First-principles data

* Sc₄NiRh₂ in R3̄m, No. 166: DFT-r2SCAN average volume per atom 18.3 Å³/atom
* Bi₄Au₃O₁₂ in Im3̄, No. 204: DFT-r2SCAN average volume per atom 14.9 Å³/atom
* CsMgPuF₆ in Imma, No. 74: DFT-r2SCAN average volume per atom 16.9 Å³/atom
* La₄AgGa₂ in R3̄m, No. 166: DFT-r2SCAN average volume per atom 29.9 Å³/atom
* BiAl₂Te₄ in I4/m, No. 87: r²SCAN+rVV10 average volume per atom 33.1 Å³/atom
* Ni₄RuPt₃ in C2/m, No. 12: DFT-r2SCAN average volume per atom 13.0 Å³/atom
* CaLaAu₂Zn₂ in P3̄m1, No. 164: DFT-r2SCAN average volume per atom 22.6 Å³/atom
* AgAuZn in Cm, No. 8: DFT-r2SCAN average volume per atom 16.2 Å³/atom
* Ba3TeO6 in P21/c: DFT-r2SCAN average volume per atom 17.1 Å³/atom
* Li₄MnSi₂S₇ in Cc, No. 9: DFT-r2SCAN average volume per atom 19.8 Å³/atom
* KCdPO₄ in Cmcm, No. 63: DFT-r2SCAN average volume per atom 13.4 Å³/atom
* Y₄InGe₃ in Pmm2, No. 25: DFT-r2SCAN average volume per atom 24.1 Å³/atom
* Ca6Tl5Sn in Cmmm: DFT-r2SCAN average volume per atom 28.7 Å³/atom
* Na₂MnAuBr₆ in P1, No. 1: r²SCAN+U+rVV10 average volume per atom 27.7 Å³/atom
* La₂PBr₂ in P3̄m1, No. 164: r²SCAN+rVV10 average volume per atom 31.4 Å³/atom
* Sr₂SeBr₂F in Ibam, No. 72: r²SCAN+rVV10 average volume per atom 26.6 Å³/atom
* PdIn6 in P4/mmm: DFT-r2SCAN average volume per atom 24.5 Å³/atom
* La(SeO₃)Cl in Pnma, No. 62: DFT-r2SCAN average volume per atom 21.2 Å³/atom
* NaInP2S6 in Fdd2: r²SCAN+rVV10 average volume per atom 24.6 Å³/atom
* Ti₆PtSb₂ in P6̄2m, No. 189: DFT-r2SCAN average volume per atom 18.1 Å³/atom
* Ti₆Si₂B in P6̄2m, No. 189: DFT-r2SCAN average volume per atom 14.6 Å³/atom; vs measured: volume 14.86 Å³/atom (diffraction)
* PtGaTe₄ in C2/m, No. 12: r²SCAN+rVV10 average volume per atom 25.9 Å³/atom
* Li3Y2NpSe6 in C2/m: DFT-r2SCAN average volume per atom 23.7 Å³/atom
* C₂₀H₂₀O₆ in P1̄, No. 2: r²SCAN+rVV10 average volume per atom 9.0 Å³/atom; vs measured: volume 9.65 Å³/atom (298 K, diffraction)
* K₂UPuN₄ in P2/m, No. 10: DFT-r2SCAN average volume per atom 17.1 Å³/atom
* V₃(P₂S₆)₂ in C2, No. 5: r²SCAN+rVV10 average volume per atom 20.2 Å³/atom
* Li₅Ti₂V₅O₁₂ in P1, No. 1: r²SCAN+U average volume per atom 9.1 Å³/atom
* Ba₂Ca₂Bi₂Se in I4/mmm, No. 139: r²SCAN+rVV10 average volume per atom 37.7 Å³/atom
* potassium uranate (K₂UO₄) in Pbam, No. 55: DFT-r2SCAN average volume per atom 17.4 Å³/atom; vs measured: K2UO4 (I4/mmm): volume 17.62 Å³/atom (diffraction)
* Zr₃(AsO₄)₄(O₂)₂ in P1̄, No. 2: DFT-r2SCAN average volume per atom 16.1 Å³/atom
* MgRhIr₂ in Imm2, No. 44: DFT-r2SCAN average volume per atom 14.3 Å³/atom
* BaYGaS₄ in P2₁/m, No. 11: r²SCAN+rVV10 average volume per atom 24.5 Å³/atom